With DFT-r2SCAN, we obtain for W substituting for Bi in La4BiAs2Se (space group P2/m) (1 in 4) a lattice parameter along the a axis of 7.683 Å, a b-axis lattice constant of 4.425 Å, a lattice parameter c of 7.699 Å, an average nearest-neighbor distance at the 6-coordinate dopant site of 2.953 Å and an atomic volume change ΔΩ/Ω0 of -1.002 %.
Calculations on HfTi3V2Ta4C10 (space group #6) with r2SCAN+SOC yield a calculated band gap Eg of 0.00 eV.
With BEEF-vdW, we obtain for aluminum-site tin (site 4 of 4) in WMoPtAl9 (space group #149) (substituted fraction x = 1/27) an average DOS within approximately ±0.4 eV of the Fermi level of 0.448 states/eV per atom.
With DFT-r2SCAN, we obtain for wolframite-type gallium tantalate (space group #13) a calculated band gap Eg of 4.09 eV. When GaTaO4 (P2/c) is measured, the band gap is 4.61 eV (powder, diffuse reflectance).
Calculations on Ge substituting for Ga in Sc2Pt2Ga (space group Immm) (1 in 6) with vdW-DF3-opt2 yield an average DOS within approximately ±0.4 eV of the Fermi level of 0.675 states/eV per atom.
With DFT-r2SCAN, we obtain for oxygen-site hydrogen (4-fold site) in A-type lanthanum oxide (substituted fraction x = 1/27) (remark: doubtful) a total spin magnetic moment of the cell of 0.001 μB and a largest single-site spin moment (m_max) of 0.000 μB.
With DFT (LDA), we obtain for a sheet of 2H-WTe2 (space group P63/mmc) (2 layers) a calculated band gap Eg of 1.00 eV. Measurements on WTe2 (1T', 6-layer polytype) find a band gap of 0.06 eV (quantum spin Hall monolayer on bilayer graphene/6H-SiC, ARPES).
Calculations on Zr6BSb2 (space group #189) with DFT-PBEsol yield a volume per atom of 20.0 A^3/atom.
With DFT-r2SCAN, we obtain for Si substituting for Al in InGaAlSb3 (space group Amm2) (1 in 4) a lattice parameter along the a axis of 17.03 Å, a b-axis lattice constant of 5.826 Å, a lattice parameter c of 6.091 Å, an average nearest-neighbor distance at the 8-coordinate dopant site of 3.118 Å and an atomic volume change ΔΩ/Ω0 of -0.046 %.
With DFT-r2SCAN, we obtain for TaRh3 (space group R-3m) a volume per atom of 14.4 A^3/atom. Experiment gives TaRh3 (Pm-3m) a volume of 14.38 Å³/atom (diffraction).
With r2SCAN+SOC, we obtain for the (10-10) YIrBi surface (space group #189) (6.6-Å-thick slab) an average DOS within approximately ±0.2 eV of the Fermi level of 0.575 states/eV per atom.
Calculations on Zr2CoGe (space group #11) with MACE-MPA-0 (machine-learned potential) (remark: without LO-TO splitting) yield a top zone-centre optical mode of 216 1/cm.
With HSEsol, we obtain for Ta4Co7IrAl4 (space group #71) (two solute atoms near each other) an average DOS within approximately ±0.4 eV of the Fermi level of 0.147 states/eV per atom, a degree of spin polarisation around EF of 92.04 %, a total spin magnetic moment of the cell of 16 μB and a largest single-site spin moment (m_max) of 1.470 μB.
Calculations on HgZn2SSe2 (space group #8) with Stillinger-Weber (force field) (remark: without LO-TO splitting) yield a top zone-centre optical mode of 431 1/cm.
Calculations on gallium-site aluminum in Y2Ir3Ga (space group #166) (substituted fraction x = 1/4) with DFT-r2SCAN yield a substitution energy of -0.53 eV.
With DFT-r2SCAN, we obtain for the (11-20) surface of Al2BPAs2 (space group P3m1) (5.6 Å film) a conduction band minimum below the vacuum level of 4.36 eV.
With PET-OMat-S (machine-learned potential), we obtain for Ni5InSn2 (space group Cmmm) an excess enthalpy over a mechanical mixture of Cmmm Ni5In3 and Cmmm Ni5Sn3 of -0.128 meV per atom.
Calculations on the (100) Ru2Ni3Al5 surface (space group #65) (8.1-Å-thick slab) with DFT-PBEsol yield a surface energy of 2.21 J/m^2.
Calculations on the (10-10) surface of FeCo5 (space group P-62m) (14.8 Å film) with DFT (LDA) yield a net magnetic moment μ of 1.73 μ_B/atom.
With HSE12, we obtain for the neutral tungsten vacancy (site 2 of 2) in TaNb3W2C3 (space group #156) (36-atom host supercell) an average DOS within approximately ±0.4 eV of the Fermi level of 0.285 states/eV per atom.
With EV93, we obtain for SrSnS2 (space group #11) a calculated minimum vertical band gap of 0.853 eV.
With DFT-r2SCAN, we obtain for yttrium-site silver in β-yttrium disilicate (space group #12) (25% Ag doping) a total spin magnetic moment of the cell of 2 μB and a largest single-site spin moment (m_max) of 0.787 μB.
With DFT-PBEsol, we obtain for Ti2VC (space group #194) a bulk modulus B of 160 GPa.
With SOGGA, we obtain for a (100) surface slab of BaZn2Sb2 (about 13 Å thick, orientation given in the ordered crystal's axes, with mercury in place of the outermost zinc) an average DOS within approximately ±0.2 eV of the Fermi level of 0.434 states/eV per atom.
With MACE-MPA-0 (machine-learned potential), we obtain for FeMn2CoNi8 (space group #162) a formation enthalpy of -0.02 eV/atom.
Calculations on Sr2AuAl (space group #160) with DFT-r2SCAN yield an average DOS within approximately ±0.4 eV of the Fermi level of 0.788 states/eV per atom.
With r2SCAN+D3(BJ)-ATM, we obtain for niobium-site gallium in Cu3Nb2O8 (space group #2) (substituted fraction x = 1/4) (remark: not the ground state) a calculated HOMO-LUMO energy gap ΔEHL of 0.658 eV.
Calculations on a neutral Zn vacancy in BaCaZnTe3 (space group Cmcm) (36-atom cell) with DFT-PBEsol (remark: doubtful: the moment doesn't fit the electron count, so bands are partly filled on this k-mesh) yield a total spin magnetic moment of the cell of 0.704 μB and a largest single-site spin moment (m_max) of 0.118 μB.
With DFT-PBEsol, we obtain for the (100) BeCd2SeTe2 surface (space group #119) (6.4-Å-thick slab) a surface energy of 0.37 J/m^2.
Calculations on the (100) Ag2GaAl6 surface (space group #12) (16.9-Å-thick slab) with DFT-r2SCAN yield a surface energy of 1.03 J/m^2.
With DFT-PBEsol, we obtain for the neutral nickel vacancy (site 2 of 3) in Ni5Si (space group #65) (36-atom host supercell) (remark: doubtful) a total spin magnetic moment of the cell of 3.342 μB.
Calculations on the (100) Mn3Ni surface (space group #139) (3.5-Å-thick slab) with DFT-r2SCAN yield a largest single-site spin moment (m_max) of 4.042 μB.